How well do first-principles methods describe C18H20Au2N8 (P-1)?

Volume: calculated: r2SCAN+rVV10 9.77 Å³/atom | lab: 10.69 Å³/atom (173 K, diffraction)